First-principles data

LaAgO2 [R-3m] | Boltzmann equation in r²SCAN | proportion of κ_L due to wave-like phonon tunnelling at room temperature (Boltzmann equation, r2SCAN) 1.37 % | ratio of maximum to minimum directional lattice thermal conductivity at room temperature from the Boltzmann transport equation with the r2SCAN functional 1.20 | κ_lat along the lowest-conductivity axis (T = 300 K, r²SCAN) 7.70 W/m·K | r2SCAN BTE mode-averaged phonon linewidth normalized by frequency at room temperature 2.65 % | direction-averaged lattice contribution to the thermal conductivity at room temperature from Boltzmann transport theory at the r2SCAN level 8.21 W/m·K
indium metaphosphate (InP3O9) [Cc, No. 9] | HSE06 | heat of formation -2.2 eV/atom
TlFeMo2O8 [Pnma, No. 62] | r²SCAN+U | heat of formation -1.8 eV/atom
Sr3Pt4Cd7(112) surface [C2/m, No. 12] | r2SCAN | surface energy 0.7 J m⁻²
SrSn3Se4 [R-3m] | optB86b-vdW | magnetization M 0.0 Bohr magnetons per atom
Mn3O5(OH) [Cm, No. 8] | r²SCAN with the gap of HSE06, with independent particles | 365 nm k value of the film 0.61 | Re(ñ) of the film at 365 nm 2.67
CdZnSeS [R3m, No. 160] | r2SCAN | maximum directional lattice thermal conductivity at room temperature from the Boltzmann transport equation with r2SCAN 5.89 W/m·K | r2SCAN gain in phonon thermal conductivity at room temperature with all elements monoisotopic 1.73 %
FeIn3 [P42/mnm] | r2SCAN | G 28 GPa | Young's modulus E 74 GPa
SbTeS3 [P21/m], (011) surface | r²SCAN+rVV10 (remark: perhaps lowered by a distortion) | surface energy 0.1 J m⁻²
ReO3-type CaHfF6 | HSE06 | theoretical smallest valence-to-conduction band separation at the same k-point 9.53 eV | theoretical band gap with SOC 9.52 eV
NbBO4 [I41/amd, No. 141] | Boltzmann equation in r²SCAN | proportion of κ_L due to wave-like phonon tunnelling at room temperature (Boltzmann equation, r2SCAN) 1.22 % | ratio of maximum to minimum directional lattice thermal conductivity at room temperature from the Boltzmann transport equation with the r2SCAN functional 1.34 | κ_lat along the lowest-conductivity axis (T = 300 K, r²SCAN) 34.53 W/m·K | r2SCAN BTE mode-averaged phonon linewidth normalized by frequency at room temperature 0.65 % | direction-averaged lattice contribution to the thermal conductivity at room temperature from Boltzmann transport theory at the r2SCAN level 38.40 W/m·K
corundum-type V2O3 [R-3c] | HSE06 | theoretical electronic band gap 1.7 eV [measured: V2O3 (C2/c): band gap 0.6 eV (at an unstated temperature)]